Formula	Symmetry	measured	Functional	Result
BiTe₂O₅F	P2₁	-	r2SCAN+D4	theoretical direct band gap 3.54 eV
NaSnVO4	Cmcm	-	HSE06	theoretical direct band gap 2.76 eV
fluorite-type magnesium fluoride	Fm3̄m	MgF2 (P42/mnm): band gap = 12.2 eV	HSE06	theoretical direct band gap 9.41 eV
CuGaCl₄	P4̄2c	-	HSE06	theoretical direct band gap 3.68 eV
K₂Al₂Sb₂O₇	P3̄m1	-	HSE06	theoretical direct band gap 4.74 eV
thallium(I) orthovanadate (Tl₃VO₄)	Imm2	-	HSE06	theoretical direct band gap 3.41 eV
Sn₃OsWO₄	R3m	-	HSE06	theoretical direct band gap 2.06 eV
PbSb₂O₄	C2/m	-	HSE06	theoretical direct band gap 3.37 eV
yttrium niobate (YNbO₄)	I4₁/amd	YNbO4 (monoclinic fergusonite, C2/c): band gap = 4.55 eV (powder, UV-vis diffuse reflectance); YNbO4 (β-fergusonite, C2/c): density = 5.57 g/cm³ (calculated from cell)	HSE06	theoretical direct band gap 5.77 eV; mass density 4.69 g/cm^3; E_compound − E_competing phases 98 meV atom⁻¹
Rb₂ZrBr₆	Fm3̄m	-	r2SCAN+rVV10	theoretical direct band gap 3.02 eV
Li₄MoO₅	P1̄	-	HSE06	theoretical direct band gap 4.40 eV; mass density 3.84 g/cm^3; E_compound − E_competing phases 27 meV atom⁻¹
α-cesium antimony chloride	P3̄m1	Cs3Sb2Cl9 (orthorhombic beta phase, Pnma): optical gap = 2.98 eV (UV-vis diffuse reflectance)	HSE06	theoretical direct band gap 3.00 eV
K₂TeI₂Cl₄	C2/m	-	HSE06	theoretical direct band gap 2.83 eV
KCO₂(NO₃)	P1	-	HSE06	theoretical direct band gap 5.39 eV
RbTl4Br5	P4/mmm	-	HSE06	theoretical direct band gap 2.95 eV
antifluorite rubidium telluride	-	-	HSE06	theoretical direct band gap 2.85 eV
NaAlTe2	I-42d	-	HSE06	theoretical direct band gap 3.09 eV
LuSbO₃	R3̄	-	HSE06	theoretical direct band gap 4.84 eV
InAl₂P₃	Imm2	-	HSE06	theoretical direct band gap 2.32 eV
CsBa₂GeS₄Cl	P2₁/c	-	HSE06	theoretical direct band gap 3.80 eV
CsKSc₂O₄	Pm	-	HSE06	theoretical direct band gap 4.83 eV
(ClO₂)SbF₆	Cmm2	-	HSE06	theoretical direct band gap 4.26 eV
NaSi₅BO₁₂	P2₁	-	HSE06	theoretical direct band gap 7.33 eV
gold(I) chloride (AuCl)	I4₁/amd	-	HSE06	theoretical direct band gap 2.32 eV